Computed values

We ran r²SCAN+rVV10 on Cl [Pbca] (remark: doubtful: it relaxed to a cell whose proportions differ from the given one's by over 8%) and found that its hole effective mass m$_{h}$* harmonically averaged over directions is 2.632 m0.
When Sr2AlNbO6 [Fm-3m] (-3% biaxial strain in the (001) plane) is calculated with r²SCAN (remark: doubtful), the hole effective mass m$_{h}$* harmonically averaged over directions is 1.168 m0.
We ran LDA on tetragonal Cd$_{5}$SeTe$_{4}$ [I$\bar{4}$] ([110]–[001] shear strain: +2.25%) and found that its hole effective mass m$_{h}$* harmonically averaged over directions is 0.119 m0.
When hexagonal BeRbAs [P6$_{3}$/mmc] is calculated with PBEsol, the hole effective mass m$_{h}$* harmonically averaged over directions is 0.308 m0, the Hill-averaged shear modulus G$_{H}$ is 30.38 GPa, the VRH-averaged elastic modulus E is 72.98 GPa, the c$_{11}$ is 111.2 GPa and the c$_{12}$ is 26.18 GPa.
We ran PBEsol on tetragonal Ag$_{2}$LiPS$_{4}$ [I$\bar{4}$2m] and found that its hole effective mass m$_{h}$* harmonically averaged over directions is 0.948 m0, its Hill-averaged shear modulus G$_{H}$ is 14.39 GPa, its VRH-averaged elastic modulus E is 39.48 GPa, its c$_{11}$ is 62.84 GPa and its c$_{12}$ is 39.61 GPa.
When KBaAs [F-43m] (on the lattice of KBaSb) is calculated with r²SCAN (remark: doubtful), the hole effective mass m$_{h}$* harmonically averaged over directions is 1.466 m0.
We ran r²SCAN on tetragonal TaRb$_{2}$FrTe$_{4}$ [P$\bar{4}$2c] (P222 ordered phase, 33% dissimilar pairs) and found that its hole effective mass m$_{h}$* harmonically averaged over directions is 0.996 m0 and its E − E(I$\bar{4}$2m ordering) is 4.974 meV/atom.
We ran r²SCAN on hexagonal Ga$_{2}$Al$_{2}$BaO$_{7}$ [P6$_{3}$/m] (at a pressure of 4.5 GPa) and found that its hole effective mass m$_{h}$* harmonically averaged over directions is 2.203 m0, its Hill-averaged shear modulus G$_{H}$ is 83.12 GPa, its VRH-averaged elastic modulus E is 215.9 GPa, its c$_{11}$ is 286.7 GPa and its c$_{12}$ is 143.4 GPa.
When tetragonal GaInSe$_{2}$ [P4$_{2}$/m] is calculated with LDA, the hole effective mass m$_{h}$* harmonically averaged over directions is 0.656 m0 and the median photon energy hν for optical transitions is 3.472 eV.
When PdZnC4N4 [P42/mcm] (at 3 GPa) is calculated with SCAN+rVV10, the hole effective mass m$_{h}$* harmonically averaged over directions is 5.939 m0.
Experimentally, unstrained CuAlO2 (delafossite 3R, R-3m) has a hole mass of 0.6 m_e (single crystal, in the basal plane, 300 K, ARPES). When 2H-CuAlO2 [P63/mmc] (+0.5% biaxial strain in the (10-10) plane) is calculated with PBEsol (remark: doubtful), the hole effective mass m$_{h}$* harmonically averaged over directions is 8.579 m0.
When monoclinic PtHf$_{2}$S$_{4}$Se$_{2}$ [Cm] is calculated with rev-vdW-DF2, the hole effective mass m$_{h}$* harmonically averaged over directions is 0.460 m0.
When monoclinic C$_{6}$H$_{3}$F$_{3}$ [C2/c] (at a pressure of 3 GPa) is calculated with LDA (remark: doubtful), the hole effective mass m$_{h}$* harmonically averaged over directions is 3.186 m0.
When rhombohedral IrKSe$_{2}$ [R$\bar{3}$m] is calculated with LDA, the hole effective mass m$_{h}$* harmonically averaged over directions is 0.755 m0.
When rhombohedral ScHI$_{2}$ [R3m] ([1$\bar{1}$00]–[0001] shear strain: +1.5%) is calculated with mBJ, the hole effective mass m$_{h}$* harmonically averaged over directions is 0.943 m0.
When rhombohedral ZnRbSeH [R$\bar{3}$m] is calculated with PBEsol, the hole effective mass m$_{h}$* harmonically averaged over directions is 0.615 m0.
We ran rev-vdW-DF2 on YbOCl [R-3m] (-2% uniaxial strain along [11-20]) (remark: 4f levels left out) and found that its hole effective mass m$_{h}$* harmonically averaged over directions is 1.801 m0, its strain energy per atom is 2.966 meV/atom and its uniaxial normal stress (compression negative) is -2.521 GPa.
When orthorhombic SrAsP [Pna2$_{1}$] is calculated with PBEsol, the hole effective mass m$_{h}$* harmonically averaged over directions is 1.038 m0.
We ran rVV10 on triclinic C$_{26}$H$_{26}$S$_{2}$ [P$\bar{1}$] (at a pressure of 1 GPa) (remark: doubtful: two programs disagree under rVV10) and found that its hole effective mass m$_{h}$* harmonically averaged over directions is 1.597 m0.
We ran rVV10 on triclinic PPbF$_{7}$ [P$\bar{1}$] (remark: doubtful) and found that its hole effective mass m$_{h}$* harmonically averaged over directions is 3.579 m0.
When monoclinic Na2ScPSe2S2 [P2/m, monoclinic] is calculated with PBEsol, the hole effective mass m$_{h}$* harmonically averaged over directions is 0.321 m0.
When orthorhombic ZnMgS$_{2}$ [Pmc2$_{1}$] is calculated with r²SCAN, the hole effective mass m$_{h}$* harmonically averaged over directions is 0.617 m0.
When H2Ca2O3 [P-3m1] (+0.8% uniaxial strain along [11-20]) is calculated with LDA (remark: doubtful), the hole effective mass m$_{h}$* harmonically averaged over directions is 1.331 m0.
When monoclinic Al$_{7}$InAs$_{7}$Sb [Cm] is calculated with PBEsol (remark: doubtful), the hole effective mass m$_{h}$* harmonically averaged over directions is 0.229 m0.